First-principles data

Crystal, Symmetry, System, Method, Remark, Result, measured
ZnAl4, R-3m, -, r2SCAN, -, average energy of a set of vacancies 0.73 eV, -
In3AlO6, Ia-3, -, HSE06, -, net spin moment 0.00 Bohr magnetons per atom, -
Hg8Cd3WTe12, P1, (01-1) surface, r2SCAN+rVV10, perhaps lowered by a distortion, surface energy 0.28 J/m^2, -
C40 TaGe2, -, -, LDA, -, enthalpy of formation -0.32 eV/atom, -
(111)-oriented BaPd3Ag2 surface, Cmmm, -, r2SCAN, -, surface energy 1.10 J/m^2, -
CrNi5, Cmmm, -, r2SCAN+rVV10, -, volume per atom 10.7 Å3/atom, -
Bi2PdO4, P4/ncc, -, r2SCAN, -, shear modulus 22 GPa; elastic modulus (E) 59 GPa, -
(212)-oriented ErPt2Cu surface, P4/mmm, -, r2SCAN, -, vacuum work function 4.10 eV, -
Ba3OsN3, P6_3/m, -, r2SCAN+rVV10, -, conduction-band effective mass 1.58 m0, -
Mn2Fe3Ga3, Pmmm, -, r2SCAN, -, ΔE for the lowest-energy site swap of two unlike atoms -0.08 eV, -
BaSbSe2F, P-1, -, r2SCAN+rVV10, -, volume per atom 27.1 Å3/atom, "volume 26.88 Å³/atom (293 K, diffraction)"
Sr3Nb2O7, I4/mmm, (100) surface, r2SCAN, -, vacuum work function 2.08 eV, -
CdSnP2 chalcopyrite, -, "point defect V_Cd^0, Cd-rich", r2SCAN+rVV10, -, energy of formation 2.91 eV, -
In4As3Se, Pm-3m, -, r2SCAN+rVV10, -, net spin moment 0.00 Bohr magnetons per atom, -
triclinic BiNbO4, -, point defect Ru_i, "the study of a defect (r2SCAN, against HSE06's band edges)", -, "defect formation energy E_f (EF at midgap, most favorable chemical potentials) 2.13 eV; ruthenium interstitial defect formation energy relative to the pure element, with the Fermi level at midgap 2.13 eV", -
SrO3, Aea2, -, HSE06, -, calculated VBM–CBM gap 4.50 eV, -